{"compound": "MnP (manganese phosphide)", "space_group": "Pnma", "system": "(0 0 1) surface plane, 8.7 Å slab", "method": "r²SCAN", "remark": "doubtful", "density of states within about 0.2 eV of the Fermi level [states/eV per atom]": 1.152}
{"compound": "VPBr", "space_group": "P63mc", "system": "sheet, 4 ML", "method": "PBE+D3(BJ)", "density of states within about 0.2 eV of the Fermi level [states/eV per atom]": 0.855, "spin polarisation near the Fermi level [%]": -25.66, "largest spin moment on one atom [μB]": 0.366}
{"compound": "intermetallic FeCo3", "space_group": "Pm-3m", "method": "DFT-LDA", "density of states within about 0.2 eV of the Fermi level [states/eV per atom]": 1.102, "mean Fermi velocity [10⁵ m/s]": 3.016, "spin polarisation near the Fermi level [%]": -66.62, "largest spin moment on one atom [μB]": 2.542}
{"compound": "marcasite iron ditelluride", "space_group": "Pnnm", "system": "(0 0 1) surface plane, 9.6 Å slab", "method": "RPBE", "remark": "doubtful", "density of states within about 0.2 eV of the Fermi level [states/eV per atom]": 0.753}
{"compound": "1T-TiSSe", "system": "sheet, 1 layer thick", "method": "PW91", "density of states within about 0.2 eV of the Fermi level [states/eV per atom]": 0.241}
{"compound": "intermetallic PtIn2", "space_group": "Fm-3m", "system": "(1 1 1) surface plane, 14.9 Å slab", "method": "GGA-PBEsol", "density of states within about 0.2 eV of the Fermi level [states/eV per atom]": 0.386}
{"compound": "WMo2Ge4Si2", "space_group": "C2/m", "method": "GGA-PBEsol", "density of states within about 0.2 eV of the Fermi level [states/eV per atom]": 0.173}
{"compound": "Zr2CN", "space_group": "R-3m", "system": "(11-20) surface plane, 6.5 Å slab", "method": "GGA-PBEsol", "density of states within about 0.2 eV of the Fermi level [states/eV per atom]": 0.516}
{"compound": "orthorhombic silver difluoride", "system": "sheet, 2 ML", "method": "r2SCAN+rVV10", "density of states within about 0.2 eV of the Fermi level [states/eV per atom]": 0.609}
{"compound": "intermetallic FeCoNiAl", "space_group": "P4mm", "system": "(1 1 0) surface plane, 8.1 Å slab", "method": "GGA-PBE", "density of states within about 0.2 eV of the Fermi level [states/eV per atom]": 0.565, "spin polarisation near the Fermi level [%]": -32.74, "largest spin moment on one atom [μB]": 2.861}
{"compound": "Co (cobalt)", "space_group": "Fm-3m", "method": "DFT-LDA", "density of states within about 0.2 eV of the Fermi level [states/eV per atom]": 1.178, "mean Fermi velocity [10⁵ m/s]": 3.754, "spin polarisation near the Fermi level [%]": -68.88, "largest spin moment on one atom [μB]": 1.591, "experimental value": "Co (cubic close-packed (fcc), nanocrystalline, Fm-3m): ordered moment 1.8 μB (film, 21.6 nm, for Co, 300 K, SQUID magnetometry)"}
{"compound": "intermetallic MnFe3", "space_group": "Cmmm", "system": "(0 1 0) surface plane, 3.9 Å slab", "method": "GGA-PBEsol", "remark": "doubtful", "density of states within about 0.2 eV of the Fermi level [states/eV per atom]": 0.995, "spin polarisation near the Fermi level [%]": -10.13, "largest spin moment on one atom [μB]": 2.509}
{"compound": "rutile VO2", "space_group": "P42/mnm", "system": "(100) surface, 6.8 Å film", "method": "r²SCAN", "density of states within about 0.2 eV of the Fermi level [states/eV per atom]": 0.800}
{"compound": "intermetallic MnFeNi", "space_group": "P3m1", "system": "(11-20) surface plane, 3.6 Å slab", "method": "GGA-PBEsol", "remark": "doubtful", "density of states within about 0.2 eV of the Fermi level [states/eV per atom]": 1.776}
{"compound": "iridium cobalt cadmium silicide (IrCoCdSi)", "space_group": "P4mm", "system": "(1 1 0) surface plane, 4.0 Å slab", "method": "DFT-LDA", "density of states within about 0.2 eV of the Fermi level [states/eV per atom]": 1.225, "spin polarisation near the Fermi level [%]": -45.17, "largest spin moment on one atom [μB]": 1.089}
{"compound": "Hf3CN2", "space_group": "I4/mmm", "system": "(1 1 0) surface plane, 4.6 Å slab", "method": "GGA-PBE", "density of states within about 0.2 eV of the Fermi level [states/eV per atom]": 0.455}
{"compound": "FeB-type YPt", "space_group": "Pnma", "method": "revPBE", "density of states within about 0.2 eV of the Fermi level [states/eV per atom]": 0.565}
{"compound": "L12 TiZn3", "space_group": "Pm-3m", "method": "GGA-PBE", "density of states within about 0.2 eV of the Fermi level [states/eV per atom]": 0.767, "mean Fermi velocity [10⁵ m/s]": 3.654}
{"compound": "1T-platinum ditelluride", "method": "GGA-PBE", "density of states within about 0.2 eV of the Fermi level [states/eV per atom]": 0.402}
{"compound": "ruthenium palladium germanide (RuPdGe2)", "space_group": "P21", "method": "GGA-PBE", "remark": "doubtful", "density of states within about 0.2 eV of the Fermi level [states/eV per atom]": 0.170}
{"compound": "intermetallic PtNiAl2", "space_group": "Pmmm", "method": "LDA (VWN)", "density of states within about 0.2 eV of the Fermi level [states/eV per atom]": 0.375, "mean Fermi velocity [10⁵ m/s]": 7.508}
{"compound": "platinum indium arsenide (Pt2InAs)", "space_group": "Pmn21", "system": "(1 0 0) surface plane, 7.4 Å slab", "method": "r2SCAN+rVV10", "density of states within about 0.2 eV of the Fermi level [states/eV per atom]": 0.345}
{"compound": "intermetallic PtNi3", "space_group": "C2/c", "system": "(0 0 1) surface plane, 7.3 Å slab", "method": "GGA-PBE", "density of states within about 0.2 eV of the Fermi level [states/eV per atom]": 1.721, "spin polarisation near the Fermi level [%]": -77.34, "largest spin moment on one atom [μB]": 0.833}
{"compound": "hcp zinc", "system": "(0001) surface plane, 7.2 Å slab", "method": "GGA-PBEsol", "density of states within about 0.2 eV of the Fermi level [states/eV per atom]": 0.221}
{"compound": "WC-type chromium monocarbide", "system": "(11-20) surface plane, 8.0 Å slab", "method": "optB88-vdW", "remark": "doubtful", "density of states within about 0.2 eV of the Fermi level [states/eV per atom]": 0.650}
{"compound": "orthorhombic copper germanium selenide", "system": "(0 1 0) surface plane, 17.8 Å slab", "method": "DFT-LDA", "remark": "doubtful", "density of states within about 0.2 eV of the Fermi level [states/eV per atom]": 0.157}
{"compound": "titanium chromium carbide (TiCrC2)", "space_group": "R-3m", "method": "DFT-LDA", "density of states within about 0.2 eV of the Fermi level [states/eV per atom]": 0.482, "mean Fermi velocity [10⁵ m/s]": 2.873}
{"compound": "Fe2S3 (iron sesquisulfide)", "space_group": "R-3c", "system": "(0001) surface plane, 4.6 Å slab", "method": "GGA-PBE", "remark": "doubtful", "density of states within about 0.2 eV of the Fermi level [states/eV per atom]": 1.214}
{"compound": "zirconium titanium niobium nitride (ZrTiNbN3)", "space_group": "P3m1", "system": "(11-20) surface plane, 6.2 Å slab", "method": "r²SCAN", "density of states within about 0.2 eV of the Fermi level [states/eV per atom]": 0.488}
{"compound": "MoPt2", "system": "(001) film, about 12 Å thick, with Pd for the outermost Pt", "method": "GGA-PBE", "density of states within about 0.2 eV of the Fermi level [states/eV per atom]": 0.916}
{"compound": "orthorhombic nickel germanide", "method": "GGA-PBEsol", "density of states within about 0.2 eV of the Fermi level [states/eV per atom]": 0.299}
{"compound": "lithium silver palladium hydride (LiAg3Pd2H4)", "space_group": "Amm2", "method": "GGA-PBEsol", "density of states within about 0.2 eV of the Fermi level [states/eV per atom]": 0.148}